Experiment gives Ti (P63/mmc) a C44 of 46.5 GPa (single crystal), a Poisson's ratio of 0.34 (hcp), a longitudinal speed of sound of 5.99 km/s (298 K), a transverse speed of sound of 3.125 km/s (polycrystal, 295 K) and a Debye temperature of 420 K (hcp, determined near 4 K). GFN1-xTB (tight binding) gives α-Ti in P63/mmc an elastic constant C44 of 46.27 GPa, a Poisson's ratio (Hill average) of 0.339, a longitudinal speed of sound in a polycrystal of 7.263 km/s, a transverse speed of sound in a polycrystal of 3.584 km/s and an elastic Debye temperature of 455.2 K.

Stillinger-Weber (force field) predicts that Hg3S2Se in P3m1, trigonal has an elastic constant C44 of 20.00 GPa, a Poisson's ratio (Hill average) of 0.341, a longitudinal speed of sound in a polycrystal of 3.409 km/s, a transverse speed of sound in a polycrystal of 1.676 km/s and an elastic Debye temperature of 188.9 K.

MACE-MPA-0 (machine-learned potential) gives MgHgZn2S4 in P3m1 an elastic constant C44 of 17.08 GPa, a Poisson's ratio (Hill average) of 0.336, a longitudinal speed of sound in a polycrystal of 4.422 km/s, a transverse speed of sound in a polycrystal of 2.195 km/s and an elastic Debye temperature of 259.4 K.

PET-OMAD-S (machine-learned potential) predicts that YSc4In2N7 in R3m, rhombohedral has an elastic constant C44 of 96.38 GPa, a Poisson's ratio (Hill average) of 0.245, a longitudinal speed of sound in a polycrystal of 7.569 km/s, a transverse speed of sound in a polycrystal of 4.396 km/s and an elastic Debye temperature of 634.7 K.